Task: estimate the HSE06@PBE result for Hg₄GeS₆ (space group Cc, monoclinic) ((001)-plane biaxial strain: +1.5%).
Answer: calculated band gap 1.10 eV

Task: estimate the HSE06 result for GeBi₄Te₇ (space group P-3m1, trigonal).
Answer: calculated band gap 0.75 eV
When it is measured, the band gap is 0.17 eV (layered, alternating Bi2Te3 quintuple and GeBi2Te4 septuple layers, PbBi4Te7 type, single crystal, 23 K, ARPES).

Task: estimate the PBEsol result for Sc4InAlN6 (space group Cm).
Answer: shortest In–neighbor distance in the first coordination shell 2.256 Å and longest center-to-vertex distance in the In coordination polyhedron 2.301 Å

Task: estimate the PBEsol result for HfTaGeO₆ (space group Imm2, orthorhombic) (under 10 GPa pressure).
Answer: volume per atom 9.8 Å³/atom

Task: estimate the rev-vdW-DF2 result for TiSnS2Se2 (space group Pm).
Answer: average DOS within approximately ±0.2 eV of the Fermi level 0.238 states/eV per atom

Task: estimate the r2SCAN result for K₂Zn₆O₇ (space group P4₂/mnm, tetragonal) ((100)-plane biaxial strain: +1.5%) (remark: doubtful).
Answer: hole effective mass mh* harmonically averaged over directions 1.450 m₀

Q: What does PBE give for PdIrAl₄ (space group P4/mmm, tetragonal)?
A: The E_f is -0.55 eV atom⁻¹.

Task: estimate the PET-OMat-S (machine-learned potential) result for ZnPtP₂ (space group R3m, rhombohedral).
Answer: volume per atom 19.7 Å³/atom

Task: estimate the r²SCAN+rVV10 result for GaN (space group P63/mmc) (at 1.5 GPa).
Answer: hole effective mass mh* harmonically averaged over directions 1.580 m₀
Experiment gives GaN (hexagonal, P63mc) at ambient pressure a hole mass of 0.8 m_e (300 K).

Task: estimate the PBEsol result for tiemannite (HgSe) (biaxially strained by +2.4% in the (001) plane, cell otherwise fixed).
Answer: min. optical phonon freq. at Γ (imag. as negative) 109.1 cm⁻¹

Task: estimate the MACE-MPA-0 (machine-learned potential) result for Ni₆PbSb (space group P4/mmm, tetragonal).
Answer: E_f -0.01 eV atom⁻¹

Q: What does SevenNet-l3i5 (machine-learned potential) give for MgZnO2 (space group P3m1) (-3% uniaxial strain along [0001]) (remark: without LO-TO splitting)?
A: The top zone-centre optical mode is 516 cm⁻¹.

Task: estimate the PBE result for Ta₃VS₁₀ (space group P4mm, tetragonal).
Answer: ρ 3.242 g/cc, average distance from each atom to its closest neighbor 2.297 Å, a-axis length 6.422 Å, lattice constant c 11.36 Å and mean V-site bond distance (CN = 5) 2.280 Å

Q: What does r2SCAN give for Ta₂CN (space group P3m1, trigonal) ((0001)-plane biaxial strain: -1%)?
A: The a-axis length is 3.219 Å, the lattice constant c is 5.940 Å, the ρ is 12.08 g/cc, the average distance from each atom to its closest neighbor is 2.036 Å, the shortest C–neighbor distance in the first coordination shell is 2.040 Å and the longest center-to-vertex distance in the C coordination polyhedron is 2.067 Å.

Task: estimate the PBE result for CoCu₂Al₃ (space group Fmm2, orthorhombic) (under 5 GPa pressure).
Answer: average DOS within approximately ±0.2 eV of the Fermi level 0.512 states/eV per atom

Q: What does vdW-DF-C09 give for Cd2SO (space group P4/mmm)?
A: The E_f is -0.82 eV atom⁻¹.

Task: estimate the PBEsol result for AgIn (space group Pm, monoclinic) ((001)-plane biaxial strain: +1.6%).
Answer: E_strain 2.725 meV/atom and half-trace of the in-plane stress tensor (compression negative) 1.121 GPa

Task: estimate the LDA result for CuSb₄AlTe₈ (space group C2/m, monoclinic) (+2% [010] uniaxial strain).
Answer: volume per atom 28.1 Å³/atom

Q: What does r2SCAN give for Mn₂NiPd (space group P4/mmm, tetragonal)?
A: The E_f is -0.34 eV atom⁻¹.

Task: estimate the PW91 result for Al₆As (space group R-3m, rhombohedral).
Answer: average DOS within approximately ±0.4 eV of the Fermi level 0.358 states/eV per atom

Task: estimate the PBEsol+D3 result for Bi3SbTe6 (space group R-3m) (remark: doubtful: it includes the strain energy of another functional's geometry).
Answer: relative energy vs. Pm ordering -0.053 meV/atom

Q: What does PBE give for SnGe₂SiO₈ (space group Imm2, orthorhombic) (under 4 GPa pressure)?
A: The average electron effective mass is 0.26 m₀.

Task: estimate the BKS (force field) result for SiO₂ (space group I4₁/amd, tetragonal).
Answer: E − E(P1) -310.7 meV/atom

Q: What does vdW-DF-cx give for rutile TiO2 (space group P42/mnm)?
A: The volume per atom is 10.4 Å³/atom.
Experiment gives TiO2 (P42/mnm) a volume of 10.39 Å³/atom (300 K, diffraction).